Simulation summary

monoclinic In2Li2S6Si (Cc, #9)
functional: r2SCAN+D3
lattice constant a: 12.080 Å
lattice constant b: 6.977 Å
lattice constant c: 12.060 Å
cell angle β: 110.28 degrees
measured: a = 12.074, b = 7.022, c = 12.08 Å (single crystal, 296 K, single-crystal diffraction, on the paper's own axes)

orthorhombic calcium metatantalate (Pnma, #62), on the r2SCAN structure
functional: r2SCAN with spin-orbit coupling, by independent particles and with the shift to HSE06's gap, where absorption reaches 1 per μm
computed optical gap: 5.24 eV
measured: CaTa2O6 (phase not stated): band gap 4.0 eV

1T-titanium disulfide
functional: B3LYP
remark: it relaxed far from the starting structure
volume: 36 Å³ per atom
measured: volume 19.14 Å³/atom (diffraction)

zinc-blende beryllium selenide
functional: r2SCAN+rVV10
volume: 17 Å³ per atom

cubic iron chromite (Fd-3m, #227)
functional: RPBE
lattice constant a: 8.477 Å
measured: a = 8.37 Å (H1_1 (spinel type), diffraction)

rhombohedral cadmium chloride (R-3m, #166)
functional: revPBE+D3
volume: 25 Å³ per atom
measured: volume 24.94 Å³/atom (diffraction)

monoclinic molybdenum sesquisulfide (P21/m, #11)
functional: PBEsol
formation energy: -0.8 eV per atom
measured: formation enthalpy -99 kcal/mol (298 K)

cubic GeLi2Zn (F-43m, #216)
functional: HSE06
formation energy: -0.4 eV per atom

blythite (Mn5O12Si3)
functional: HSE06+D3
remark: D3 may have made this false
spin moment of Mn: 4.39 μB

monoclinic CrGe2LiO6 (P21/c, #14)
functional: LDA
bulk modulus: 117 GPa

orthorhombic chromium(III) oxychloride (Pmmn, #59)
functional: r2SCAN
volume: 16 Å³ per atom

3R-silver indium oxide
functional: LAK
computed band gap: 0.9 eV
measured: band gap 2.05 eV (3-layer polytype, powder, diffuse reflectance)

δ-erbium(III) sulfide (P21/m, #11)
functional: PBE
formation energy: -2.1 eV per atom

monoclinic Br2LaS2Sb (P21/c, #14)
functional: r2SCAN+D3
formation energy: -1.5 eV per atom

NiCr2O4 (Fd-3m)
functional: BEEF-vdW
spin moment of Ni: 1.34 μB
spin moment of Cr: 2.38 μB
measured: NiCr2O4 (Fddd): ordered moment 1.83 μB (for Ni, 2 K, neutron powder diffraction), ordered moment 1.49 μB (for Cr, 2 K, neutron powder diffraction)

orthorhombic thallium lead iodide (Cmcm, #63)
functional: HSE06+D3
lattice constant a: 4.574 Å
lattice constant b: 14.737 Å
lattice constant c: 11.684 Å
measured: a = 4.622, b = 14.871, c = 11.814 Å (295 K, powder X-ray diffraction, on the paper's own axes)

1T-PtS2 (P-3m1)
functional: HSE06
remark: it relaxed far from the starting structure; the highest polar mode's
TO phonon at Γ: 347 cm⁻¹

ZrSiO4 (I41/amd)
functional: vdW-DF3-opt2
volume: 11 Å³ per atom
measured: volume 10.94 Å³/atom (diffraction)

B2 RuAl (Pm-3m)
functional: RPBE
formation energy: -0.6 eV per atom
measured: formation enthalpy -0.6431 eV/atom (powder, direct synthesis calorimetry)

YLF (YLF)
functional: PBE
elastic constant C33: 150 GPa
elastic constant C44: 36.6 GPa
elastic constant C66: 24.1 GPa
measured: C33 156 GPa (single crystal), C44 40.9 GPa (tetragonal, single crystal, 298 K), C66 17.7 GPa (ultrasonic)

cubic uranium trisilicide (Pm-3m, #221)
functional: vdW-DF2
spin moment of U: 0.00 μB

monoclinic GeIn2Li2Se6 (Cc, #9)
functional: PBE
computed least direct gap: 1.17 eV
measured: optical gap 2.3 eV (at an unstated temperature)

CsCl-type rhodium aluminide
functional: PBE+D3
formation energy: -1.1 eV per atom
measured: formation enthalpy -212.7 kJ/mol (powder, direct synthesis calorimetry)

covellite copper(II) sulfide
functional: HSEsol
lattice constant a: 3.760 Å
lattice constant c: 16.188 Å
measured: a = 3.796, c = 16.382 Å (covellite, single crystal, single-crystal XRD)